formula, space group, system, functional, remark, result, lab value
tetragonal NiPtCu6, P4/nmm, -, SG4, -, density of states within about 0.4 eV of the Fermi level 0.430 states/eV per atom, -
B2 MgLa, -, -, r²SCAN, -, density of states within about 0.2 eV of the Fermi level 1.013 states/eV per atom; mean Fermi velocity 3.489 10⁵ m/s; shear modulus (Hill average) 20.26 GPa; Young's modulus (Hill average) 50.78 GPa; elastic constant C11 44.91 GPa; elastic constant C12 28.96 GPa, -
tetragonal Ta4Re, I4/m, pressure: 5 GPa, r²SCAN, -, volume 17.0 Å³/atom, -
tetragonal LaNi2N4, I41/a, -, r²SCAN, -, bulk modulus 139 GPa, -
tetragonal Rb2SnBrI3, I4mm, -, OFR2, doubtful: it includes the strain energy of another functional's geometry, energy of formation -1.29 eV/atom, -
tetragonal Ag2CdSiTe4, I-42m, -, PET-OMat-S (machine-learned potential), -, volume 32.4 Å³/atom, -
V2MoSe6, P1, Cm order, rVV10, -, density of states within about 0.4 eV of the Fermi level 0.501 states/eV per atom; energy relative to the C2/m order 11.28 meV/atom, -
tetragonal Na4UO5, I4/m, "uniaxial ε_[001] = +2.25%, ε⊥ = 0", r²SCAN, -, "energy relative to the unstrained cell 3.477 meV/atom; uniaxial stress, positive in tension 3.649 GPa", -
InAl4Sb5, Imm2, -, PET-OMat-S (machine-learned potential), -, volume 31.4 Å³/atom, -
tetragonal Mg7MnO8, P4/mmm, uniaxially strained by -0.5% along [110], HSE, -, largest spin moment on one atom 4.546 μB; median energy of the optical transitions 14.55 eV, -
zeta′-Au5Sn, -, (11-20) plane strained biaxially by -4.5%, r²SCAN, -, density of states within about 0.2 eV of the Fermi level 0.287 states/eV per atom, -
monoclinic Sc2Ge2O7, C2/m, pressure: 9 GPa, rigid-ion Morse (force field), -, bulk modulus 206 GPa, -
orthorhombic Fe5In2Si, Fmmm, -, r²SCAN, not the ground state, computed band gap 0.00 eV, -
triclinic C20H17N3O3, P1, pressure: 4 GPa, HSE06+D3, -, lattice constant a 5.082 Å; lattice constant b 8.672 Å; lattice constant c 8.967 Å; density 1.653 g/cm³; mean distance to the nearest neighbour 1.134 Å; shortest distance from H to its first shell of neighbours 1.049 Å, "C20H17N3O3 (P1): a = 5.707, b = 8.886, c = 9.503 Å (single crystal, 293 K, single-crystal X-ray diffraction, on the paper's own axes)"
Hf2CrNi, P4/mmm, -, SevenNet-0 (machine-learned potential), without LO-TO splitting, top optical phonon 163 cm-1, -
monoclinic ScAgSe2, C2/m, -, GGA-PBEsol, doubtful, static permittivity 19.5, -